Calculated properties

Calculations on cubic ZnSe with evGW0 yield a calculated bandgap energy of 2.9 eV. In the lab, it shows a band gap of 2.8 eV (cubic).

Calculations on CdSiAsP in I212121 with DD-r²SCANH with spin-orbit coupling yield a calculated bandgap energy of 1.9 eV.

With HSE06, we obtain for Y16CoSe15S16 in P1 a calculated bandgap energy of 0.0 eV.

With TASK, we obtain for Y<sub>4</sub>Zr<sub>3</sub>O<sub>12</sub> in #2 a calculated bandgap energy of 5.5 eV.

With r²SCAN+rVV10, we obtain for hcp Mg in P63/mmc (no spin) a calculated bandgap energy of 0.0 eV. Measurements on Mg (P63/mmc) find a band gap of 0 eV (a metal, no gap).

Calculations on BaZnO<sub>2</sub> in #63 with r2SCAN yield a calculated bandgap energy of 2.8 eV.

With HSE06, we obtain for Mg<sub>2</sub>HgTe<sub>3</sub> in #36 a calculated bandgap energy of 2.2 eV.

With r2SCAN, we obtain for Y<sub>3</sub>GaN<sub>2</sub> in #194 a calculated bandgap energy of 0.0 eV.